Simulation summary

Measurements on unstrained ZnS (phase not stated) find a density of 4.088 g/cm³ (single crystal, 300 K). Measurements on unstrained ZnS (wurtzite 10H, P63mc) find a = 3.824, c = 31.2 Å. According to DFT (PBEsol), 10H-ZnS (biaxial ε∥ = -1.6%, (10-10) plane) has a unit-cell edge length c of 30.46 angstrom, a mass density of 4.285 g/cm^3, an average distance from each atom to its closest neighbor of 2.302 angstrom, a shortest Zn–X distance (X in the first shell) of 2.300 angstrom, a distance from Zn to its farthest first-shell neighbor of 2.315 angstrom and an εzz (z normal to the (10-10) plane) of 1.395 %.

In experiments on unstrained MgCl2 (P-3m1), a = 3.641, c = 5.927 Å (diffraction). At the r²SCAN+D3(BJ) level, beta-MgCl₂ (P-3m1, No. 164) (biaxial ε∥ = +1%, (0001) plane) (remark: doubtful) shows a unit-cell edge length c of 5.793 angstrom.

According to DFT (PBEsol), AgInBi (Imm2) (remark: doubtful) has a unit-cell edge length c of 10.58 angstrom.

According to DFT (PBE), rhombohedral PbBeAs₂ (R3m, No. 160) (-3.6% uniaxial strain parallel to [11-20]) has a unit-cell edge length c of 20.43 angstrom, a mass density of 6.427 g/cm^3, an average distance from each atom to its closest neighbor of 2.417 angstrom, a shortest Be–X distance (X in the first shell) of 2.316 angstrom, a distance from Be to its farthest first-shell neighbor of 2.365 angstrom and an avg. transverse strain εT of 0.844 %.

According to DFT (PBEsol), tetragonal TiZrBa₂O₆ (P4/mmm, No. 123) (biaxial ε∥ = -1.6%, (100) plane) has a unit-cell edge length c of 4.040 angstrom, a mass density of 6.359 g/cm^3, an average distance from each atom to its closest neighbor of 2.155 angstrom, a shortest Zr–X distance (X in the first shell) of 2.020 angstrom, a distance from Zr to its farthest first-shell neighbor of 2.094 angstrom and an εzz (z normal to the (100) plane) of 1.053 %.

At the DFT (PBEsol) level, tetragonal PbZnSc₂ (P4/mmm, No. 123) (+1.5% uniaxial strain parallel to [100]) shows a unit-cell edge length c of 6.801 angstrom, a mass density of 7.297 g/cm^3, an average distance from each atom to its closest neighbor of 2.952 angstrom, a shortest Zn–X distance (X in the first shell) of 2.909 angstrom, a distance from Zn to its farthest first-shell neighbor of 2.909 angstrom and an avg. transverse strain εT of -0.683 %.

At the DFT (PBE) level, tetragonal Al₂CuCo (P4/mmm, No. 123) (-0.75% uniaxial strain parallel to [100]) shows a unit-cell edge length c of 6.004 angstrom, a mass density of 5.871 g/cm^3, an average distance from each atom to its closest neighbor of 2.503 angstrom, a shortest Al–X distance (X in the first shell) of 2.474 angstrom, a distance from Al to its farthest first-shell neighbor of 3.202 angstrom and an avg. transverse strain εT of 0.281 %.

Experiment gives unstrained NbAs (I41md) a = 3.449, c = 11.665 Å. Experiment gives unstrained NbAs (tetragonal, I41md) a density of 7.93 g/cm³. At the DFT (PBEsol) level, tetragonal NbAs (I4₁md, No. 109) (biaxial ε∥ = -3%, (100) plane) shows a unit-cell edge length c of 11.24 angstrom, a mass density of 8.387 g/cm^3, an average distance from each atom to its closest neighbor of 2.576 angstrom, a shortest Nb–X distance (X in the first shell) of 2.561 angstrom, a distance from Nb to its farthest first-shell neighbor of 2.593 angstrom and an εzz (z normal to the (100) plane) of 3.062 %.

At the DFT (PBE) level, tetragonal AlCd₃ (I4/mmm, No. 139) (at p = 8 GPa) shows a unit-cell edge length c of 8.500 angstrom, a mass density of 7.947 g/cm^3, an average distance from each atom to its closest neighbor of 2.992 angstrom and an average nearest-neighbor distance at the 12-coordinate Cd site of 2.997 angstrom.

As measured, unstrained ZrSiO4 (zircon, I41/amd) has a = 6.604, c = 6.006 Å (natural, annealed 1 h at 1100 C in borate flux, X-ray powder diffraction) and a density of 4.6 g/cm³ (298 K). According to DFT (PBE), zircon-type ZrSiO₄ (biaxial ε∥ = -1.5%, (100) plane) has a unit-cell edge length c of 5.934 angstrom, a mass density of 4.631 g/cm^3, an average distance from each atom to its closest neighbor of 1.710 angstrom, a shortest Si–X distance (X in the first shell) of 1.628 angstrom, a distance from Si to its farthest first-shell neighbor of 1.629 angstrom and an εzz (z normal to the (100) plane) of 0.827 %.

At the DFT (PBEsol) level, tetragonal TiHfSr₂O₆ (P4/mmm, No. 123) (biaxial ε∥ = -1.5%, (100) plane) shows a unit-cell edge length c of 3.958 angstrom, a mass density of 6.594 g/cm^3, an average distance from each atom to its closest neighbor of 2.118 angstrom, a shortest Hf–X distance (X in the first shell) of 1.979 angstrom, a distance from Hf to its farthest first-shell neighbor of 2.042 angstrom and an εzz (z normal to the (100) plane) of 1.027 %.

At the DFT (PBEsol) level, InGaO3 (R32) (+1.5% biaxial strain in the (10-10) plane) shows a unit-cell edge length c of 14.12 angstrom, a mass density of 6.772 g/cm^3, an average distance from each atom to its closest neighbor of 2.032 angstrom, a shortest O–X distance (X in the first shell) of 1.976 angstrom, a distance from O to its farthest first-shell neighbor of 2.110 angstrom and an εzz (z normal to the (10-10) plane) of -1.297 %.